When Hg2Zn3S4Se (space group #44) is calculated with Stillinger-Weber (force field), the bulk modulus is 74 GPa.
When KSn2AsBr2 (space group #187) is calculated with GGA-PBE, the bulk modulus is 27 GPa.
We ran PET-OMat-S (machine-learned potential) on TaMo2WCN3 (space group #156) and found that its bulk modulus is 339 GPa.
Experimentally, AgBr (Fm-3m) has a bulk modulus of 40.8 GPa (single crystal, 298 K, from single-crystal elastic constants). We ran LDA on rock-salt AgBr and found that its bulk modulus is 59 GPa.
We ran SevenNet-0 (machine-learned potential) on TiSnSe4O12 (space group #2) and found that its bulk modulus is 29 GPa.
When Ga2Al2As3Sb (space group #25) is calculated with PET-OMAD-S (machine-learned potential), the bulk modulus is 61 GPa.
When Sn3Si2Ge11 (space group Pm) is calculated with SevenNet-l3i5 (machine-learned potential), the bulk modulus is 58 GPa.
When InGa2AlSb4 (space group #8) is calculated with SevenNet-l3i5+D3(BJ) (machine-learned potential), the bulk modulus is 43 GPa.
When Cs2Pb2Sn2O7 (space group #147) is calculated with MACE-MPA-0 (machine-learned potential), the bulk modulus is 25 GPa.
We ran MACE-MPA-0 (machine-learned potential) on Sc2AlN3 (space group #12) and found that its bulk modulus is 219 GPa.
When ZrSnS2Se2 (space group P2/m) is calculated with LDA, the bulk modulus is 41 GPa.
We ran EAM (force field) on Fe3CoPtNi (space group #38) and found that its bulk modulus is 159 GPa.
Experimentally, BiSb3Te6 (alloy, R-3m) has a bulk modulus of 39 GPa (ultrasonic pulse-echo). We ran PET-MAD-S 1.6+D3(BJ) (machine-learned potential) on BiSb3Te6 (space group Pm) and found that its bulk modulus is 28 GPa.
As measured, CdS (wurtzite, P63mc) has a bulk modulus of 62.7 GPa. We ran MACE-MPA-0 (machine-learned potential) on rock-salt CdS (space group Fm-3m) and found that its bulk modulus is 71 GPa.
When Ba2Sr3Ta2Nb2O15 (space group P3m1) is calculated with SevenNet-l3i5+D3(BJ) (machine-learned potential), the bulk modulus is 122 GPa.
When ordered Sr0.375Ca0.625 (space group #139) is calculated with GGA-PBE, the bulk modulus is 15 GPa.